Calculated properties

| Formula | Symmetry | System | expt. | Functional | Result |
|---|---|---|---|---|---|
| SrAl2O4 | C2 | - | SrAl2O4 (P21): band gap = 6.5 eV | r²SCAN | calculated electronic band gap 4.9 eV |
| ScVO3 | Ibca | - | - | r2SCAN+U+rVV10 | rigidity modulus 87 GPa; Young modulus 228 GPa |
| WCr22C6 | Fm-3m | - | - | r²SCAN | largest atomic magnetic moment 2.30 μ_B; magnetic polarization J 0.00 T; magnitude of the spin polarization at the Fermi level 0.00 % |
| ZrNF | P2_1/c | - | - | AFQMC on cohesion (with the RPA's size correction) | AFQMC atomization energy per atom 6.775 eV/atom; relative correlation contribution to the cohesive energy 34 % |
| Rb3GaF6 | Fm-3m | - | - | r2SCAN+rVV10 | heat of formation -3.1 eV/atom |
| Hg2Cd2ZnTe5 | I-4m2 | - | - | HSE | calculated electronic band gap 0.9 eV |
| Zr3SnO8 | P1 | - | - | r²SCAN | K0 201 GPa |
| delafossite KErSe2 | - | - | - | r2SCAN+rVV10 | heat of formation -2.1 eV/atom |
| (001) Y3Ni2Si2 surface | Immm | no spin | - | r²SCAN | surface energy γ 0.9 J/m² |
| Zn3BeS4 | R3m | - | - | HSE | calculated electronic band gap 3.8 eV |
| AgZn2InTe4 | I-42m | - | - | r2SCAN+rVV10 | rigidity modulus 18 GPa; Young modulus 49 GPa |
| spiroffite-type Co2Te3O8 | - | - | - | HSE | calculated direct gap Eg^dir 4.26 eV; crystal density 5.41 g/cc; ΔE vs. competing phases -34 meV/atom |
| ZrCu5 | F-43m | - | - | r²SCAN | heat of formation -0.1 eV/atom |
| Mn2Fe3Ga3 | Pmmm | - | - | r2SCAN+DMFT at 600 K with a fixed double counting, paramagnetic | DMFT spectral gap in the paramagnetic state 0.0 eV; max. local √⟨m_z²⟩ (DMFT) 3.06 μ_B; largest screened local moment along one axis from paramagnetic DMFT 2.63 μ_B |
| KMo3Te3 | P6_3/m | - | - | r²SCAN | heat of formation -0.6 eV/atom |
| MnCo2Ga3 | P-3m1 | - | - | r²SCAN | crystal density 8.47 g/cc; ΔE vs. competing phases 92 meV/atom; crystal binding energy relative to isolated atoms 3.67 eV/atom; electronic DOS g(EF) 0.39 per eV per atom |
| Bi6WO12 | R-3 | - | - | G₀W₀@r2SCAN (with r2SCAN's spin-orbit coupling added) | calculated direct bandgap Eg,dir (G0W0 with SOC) 3.38 eV; calculated energy of the minimum direct gap above Eg in G₀W₀ with SO coupling 0.39 eV |
| anti-Ruddlesden-Popper Ca4Sb2O | - | - | - | the RPA on formation and cohesion (on r2SCAN's orbitals) | compound formation energy from RPA total energies -1.81 eV/atom; E_coh (RPA) 3.83 eV/atom |
| Hf3ZrO8 | I-42m | - | - | r2SCAN+rVV10 | volume 11 A^3/atom |
| (010) LiLa2NbO6 surface | P2_1/c | - | - | r²SCAN | surface energy γ 1.0 J/m² |
| (10-13) ScHf2N3 surface | P-3m1 | - | - | r²SCAN | surface energy γ 2.0 J/m² |
| ZnHfN2 | P3m1 | - | - | derived from r2SCAN and from the RPA on formation and cohesion (on r2SCAN's orbitals) | absolute deviation of the functional's formation energy E_f from the RPA value 0.074 eV/atom |
| Sr2VO(PO4)2 | Cc | - | - | r2SCAN+U | heat of formation -3.0 eV/atom |
| Ta2AlC MAX phase | P6_3/mmc | - | bulk modulus = 251 GPa (MAX phase) | r²SCAN | K0 208 GPa |